According to r2SCAN+rVV10, tetragonal LaTa2Ge2 (#139) has a G-modulus of 62 GPa and an elastic modulus of 160 GPa. According to r2SCAN+rVV10, the (113) facet of orthorhombic Tl3VSe2S2 (#42) has a surface energy σ of 0.33 J/m^2. According to r2SCAN meta-GGA, CsCl-type HfPd has a mean atomic volume of 18.1 Å³ per atom. At the HSE06 hybrid DFT level, KInBr3 (P-3) shows a calculated smallest direct band-gap energy Eg,dir of 3.38 eV and a calculated band gap including spin-orbit coupling of 3.30 eV. At the r2SCAN meta-GGA level, orthorhombic Rh16W7MoO48 (#69) shows a mean atomic volume of 10.8 Å³ per atom. According to HSE06 hybrid DFT, zircon-type HfSiO4 has a HSE06 bulk modulus of 235 GPa, a HSE06 shear modulus G of 114 GPa and an E (HSE06) of 294 GPa. In the lab, it shows a Young's modulus of 297 GPa (powder, nanoindentation). At the r2SCAN meta-GGA level, a neutral N vacancy in CaRu2GeN (Cmcm) (N-rich) shows a defect formation enthalpy ΔHf of 2.97 eV. According to r2SCAN meta-GGA, tetragonal Co4Ga3Ge (#123) (remark: the magnetic order is undecided) has a net spin moment of 0.20 μ_B/atom. According to r2SCAN meta-GGA, monoclinic Ca2FeMoO6 (#14) has a highest magnetic moment on any atom of 3.72 μ_B, a saturation magnetization of 0.41 T, a magnitude of the spin polarisation of the Fermi-level density of states of 100 % and a lowest energy among non-FM spin configurations, referenced to FM of 37 meV per magnetic atom. Measurements on it find an ordered moment of 4 μB (for Fe, neutron diffraction) and a saturation moment per atom of 0.37 μB (monoclinic double perovskite, ceramic, SQUID magnetometry). According to r2SCAN meta-GGA, the (20-21) surface of BaMg2Bi2 (P-3m1) has a surface energy σ of 0.47 J/m^2. At the r2SCAN+rVV10 level, the (0001) surface of KSbTeO6 (P-6c2) (remark: may be polar) shows a surface energy σ of 1.05 J/m^2. According to r2SCAN meta-GGA, the (001) facet of orthorhombic Ba8Sr8Ti15SnO48 (#44) has a surface energy σ of 1.07 J/m^2. According to r2SCAN+rVV10, trigonal BaSn2 (#164) has a ρ of 5.89 g/cm³, an energy relative to competing phases of -40 meV atom⁻¹, a cohesive energy Ec of 3.78 eV/atom and a DOS(EF) of 0.05 per eV per atom. According to r2SCAN meta-GGA, trigonal Mn4Fe2Ga3 (#164) has a net spin moment of 2.10 μ_B/atom. According to r2SCAN meta-GGA, monoclinic Ga2TeS2 (#9) (remark: no self-trapped carrier was found) has a STH binding energy of 0.00 eV. At the HSE06 hybrid DFT level, SrGa2B2O7 (Cmcm) shows a calculated VBM–CBM gap of 5.98 eV. According to r2SCAN meta-GGA, Y5Sb4S (C2/m) has a G-modulus of 43 GPa and an elastic modulus of 106 GPa. At the r2SCAN meta-GGA level, triclinic MnGe15Te8Se8 (#1) shows an incompressibility of 30 GPa. At the r2SCAN meta-GGA level, tetragonal Li4UO5 (#87) shows a ΔEf of -2.71 eV/atom. Measurements on Li4UO5 (I4/m) find a formation enthalpy of -2639.4 kJ/mol (298.15 K, solution calorimetry). At the r2SCAN meta-GGA level, a neutral N vacancy in Ce3Ta2N6 (I4/mmm) (N-rich) shows a defect formation enthalpy ΔHf of 3.23 eV. According to r2SCAN meta-GGA, HfZr3 (P63/mmc) has a ρ of 8.08 g/cm³, an energy relative to competing phases of 34 meV atom⁻¹, a cohesive energy Ec of 5.85 eV/atom and a DOS(EF) of 0.70 per eV per atom. According to r2SCAN+rVV10, tetragonal Rh2NbGa (#139) has a ΔEf of -0.69 eV/atom. According to DFT (PBEsol), the (301) surface of Hf3Ge2 (P4/mbm) has a vacuum work function of 4.06 eV. According to r2SCAN meta-GGA, monoclinic Ca16RhSi7O32 (#8) has a mean atomic volume of 13.9 Å³ per atom.